First-principles data

monoclinic FeOSe (space group P2_1/c), under biaxial strain of -2.4% in the (100) plane; DFT-HSE06; longest distance from Se to its first shell of neighbours 2.378 Å; strain normal to the (100) plane 1.062 %
MnVRh10 (space group Imm2); DFT-PBEsol (remark: not the ground state); volume 13.3 Å³ per atom
cubic Ga4Mn (space group Im-3m), applied [110]–[001] shear of +4.5%; DFT-r2SCAN (remark: not the ground state); computed band gap 0.00 eV [lab value: unstrained Ga4Mn (Im-3m): band gap 0 eV (a metal, no gap)]
tetragonal SiTa2 (space group I4/mcm); HISS; volume 15.9 Å³ per atom
monoclinic AsPZn (space group C2); DFT-PBEsol (remark: doubtful); density of states within about 0.2 eV of the Fermi level 0.222 states/eV per atom
Ba4ZrTaRu2O12 (space group R-3m), +1% biaxial strain in the (0001) plane; r²SCAN+D3(BJ); density of states within about 0.4 eV of the Fermi level 0.223 states/eV per atom; spin polarisation near the Fermi level -99.26 %; largest spin moment on one atom 0.954 μB
GaSiO3 (space group P-31m), +1.5% shear strain between [1-100] and [0001]; DFT-HSE06; computed smallest direct gap 5.402 eV; hole mass (harmonic mean over directions) 0.590 m_e; energy relative to the unstrained cell 0.373 meV/atom; shear stress 0.686 GPa
tetragonal Cu3Ni4Zn (space group I4/mmm), -2.4% (100) biaxial strain, out-of-plane dimension fixed; WC (remark: doubtful: the average over energy may be far from the value at the Fermi level itself, and can even change the other way); density of states within about 0.2 eV of the Fermi level 1.147 states/eV per atom